{"compound": "GaAlAs2", "space_group": "P-4m2", "system": "+3.6% shear strain between [100] and [001]", "method": "GW (G₀W₀@PBE)", "calculated smallest direct gap [eV]": 1.654}
{"compound": "CsScTe2", "space_group": "P63/mmc", "method": "DFT (r2SCAN)", "calculated smallest direct gap [eV]": 1.744}
{"compound": "orthorhombic PbMgLa2O5", "space_group": "Immm", "system": "on the lattice of BaMgLa2O5", "method": "TASK", "calculated smallest direct gap [eV]": 3.141}
{"compound": "tetragonal CsK2InBr4", "space_group": "I4/mmm", "system": "at 4 GPa", "method": "GLLB-SC", "calculated smallest direct gap [eV]": 3.498}
{"compound": "SnSeTe", "system": "sheet, +2% biaxial strain in its plane", "method": "r2SCAN+rVV10", "calculated smallest direct gap [eV]": 0.646}
{"compound": "monoclinic Cs2BiSbO4", "space_group": "C2", "method": "hybrid DFT (HSE06)", "calculated smallest direct gap [eV]": 3.313, "hole mass (harmonic mean over directions) [m_e]": 3.405}
{"compound": "orthorhombic CH3Cl3Sn", "space_group": "Pnma", "system": "+1.2% shear strain between [001] and [010]", "method": "GLLB-SC", "calculated smallest direct gap [eV]": 6.219}
{"compound": "rhombohedral MgHg3SeTe3", "space_group": "R3m", "method": "hybrid DFT (HSE06)", "calculated smallest direct gap [eV]": 0.455}
{"compound": "hexagonal PbTe (lead monotelluride)", "space_group": "P63/mmc", "system": "+2% uniaxial strain along [0001]", "method": "PBEsol0", "calculated smallest direct gap [eV]": 1.143, "median energy of the optical transitions [eV]": 3.218, "measured": "unstrained PbTe (rocksalt, Fm-3m): smallest direct gap = 0.32 eV (300 K, direct)"}
{"compound": "rhombohedral CdWF6", "space_group": "R-3", "method": "hybrid DFT (HSE06)", "calculated smallest direct gap [eV]": 0.873}
{"compound": "Rb2Ag2HfO4", "space_group": "C222", "method": "rMS-RPBEl", "calculated smallest direct gap [eV]": 1.584}
{"compound": "rhombohedral GaAl4P4As", "space_group": "R3m", "system": "on the lattice of GaAl4P4Sb", "method": "hybrid DFT (HSE06)", "calculated smallest direct gap [eV]": 2.503}
{"compound": "TlHgF3", "space_group": "Pm-3m", "method": "DD-PBE0", "calculated smallest direct gap [eV]": 6.185, "median energy of the optical transitions [eV]": 9.965}
{"compound": "β-gallium monosulfide", "space_group": "P63/mmc", "system": "+6.75% shear strain between [11-20] and [1-100]", "method": "HSE06+D3", "calculated smallest direct gap [eV]": 2.747, "hole mass (harmonic mean over directions) [m_e]": 0.541, "energy relative to the unstrained cell [meV/atom]": 13.92, "shear stress [GPa]": 3.011, "measured": "unstrained GaS (P63/mmc): smallest direct gap = 3.05 eV"}
{"compound": "orthorhombic LiAgAl2Sn2Se8", "space_group": "Imm2", "system": "+1.5% uniaxial strain along [001], other dimensions held", "method": "HSE12s", "calculated smallest direct gap [eV]": 0.871, "median energy of the optical transitions [eV]": 5.286}
{"compound": "orthorhombic GaAlO3", "space_group": "Pnma", "system": "on the lattice of ScAlO3", "method": "hybrid DFT (HSE06)", "calculated smallest direct gap [eV]": 3.892, "median energy of the optical transitions [eV]": 11.77, "measured": "GaAlO3 (alloy, R-3c): band gap = 6.45 eV (film, XPS energy-loss onset)"}
{"compound": "triclinic Ca2Se3", "space_group": "P-1", "system": "on the lattice of Ba2Se3", "method": "r2SCANh", "calculated smallest direct gap [eV]": 1.950}
{"compound": "rhombohedral CdGeCl6", "space_group": "R-3", "method": "DD-r2SCANH", "calculated smallest direct gap [eV]": 3.848}
{"compound": "tetragonal XeF4 (xenon(IV) fluoride)", "space_group": "I4/m", "system": "at 8 GPa", "method": "DD-r2SCANH", "calculated smallest direct gap [eV]": 6.670}
{"compound": "orthorhombic CO2 (carbon dioxide)", "space_group": "Cmce", "method": "GW (G₀W₀@PBE)", "calculated smallest direct gap [eV]": 11.03}
{"compound": "rhombohedral LuAlB2O6", "space_group": "R-3", "method": "hybrid DFT (HSE06)", "calculated smallest direct gap [eV]": 7.872, "median energy of the optical transitions [eV]": 14.12}
{"compound": "hexagonal WTe2 (tungsten(IV) telluride)", "space_group": "P-6m2", "system": "-1.5% biaxial strain in the (0001) plane, other dimensions held", "method": "rev-vdW-DF2", "calculated smallest direct gap [eV]": 1.195}
{"compound": "orthorhombic H5NCl2", "space_group": "Imm2", "system": "+3.6% shear strain between [010] and [001]", "method": "DFT (LDA)", "calculated smallest direct gap [eV]": 5.233}
{"compound": "InGa6P4Sb3", "space_group": "Cm", "system": "+1% uniaxial strain along [010]", "method": "hybrid DFT (HSE06)", "calculated smallest direct gap [eV]": 0.801, "median energy of the optical transitions [eV]": 4.264}
{"compound": "trigonal HfSn4Se10", "space_group": "P-3m1", "system": "-1% biaxial strain in the (0001) plane", "method": "r2SCAN+D3(BJ)", "calculated smallest direct gap [eV]": 1.223}
{"compound": "Cu2CdSiS4", "space_group": "Pmn21", "system": "-0.75% biaxial strain in the (010) plane", "method": "PBEsol0", "calculated smallest direct gap [eV]": 3.031, "measured": "unstrained Cu2CdSiS4 (orthorhombic, Pmn21): band gap = 2.45 eV"}
{"compound": "cubic strontium titanium oxide", "system": "+2.4% biaxial strain in the (111) plane, other dimensions held", "method": "hybrid DFT (HSE06)", "calculated smallest direct gap [eV]": 3.481, "measured": "unstrained SrTiO3 (cubic perovskite, Pm-3m): smallest direct gap = 3.75 eV"}
{"compound": "orthorhombic BaAg2SiO3Se", "space_group": "Cmm2", "system": "-1% biaxial strain in the (100) plane", "method": "revPBE0", "calculated smallest direct gap [eV]": 2.535}
{"compound": "monoclinic C7H7NO2S4", "space_group": "P21/c", "system": "at 2 GPa", "method": "DD-RSH-CAM", "calculated smallest direct gap [eV]": 3.116}
{"compound": "InAsS", "space_group": "C2/m", "system": "on the lattice of InSbS", "method": "M08-SO", "calculated smallest direct gap [eV]": 3.400}
{"compound": "triclinic C9H5N", "space_group": "P-1", "system": "at 1 GPa", "method": "rVV10", "calculated smallest direct gap [eV]": 2.802}
{"compound": "monoclinic La4SeS3O4", "space_group": "Cm", "method": "HSE06@PBE", "calculated smallest direct gap [eV]": 2.810}